* MgZn7O8 (R3m): SevenNet-l3i5+D3(BJ) (machine-learned potential) mean atomic volume 12.1 Å^3/atom
* CdZn3Se2Te2 (Pm): DFT-PBEsol mean atomic volume 26.4 Å^3/atom
* beta-HgS: DFT-PBE mean atomic volume 27.1 Å^3/atom; vs lab value: volume = 25.05 Å³/atom (diffraction)
* MgSc2O4 (R3m), 2.5 GPa: rigid-ion Morse (force field) mean atomic volume 12.3 Å^3/atom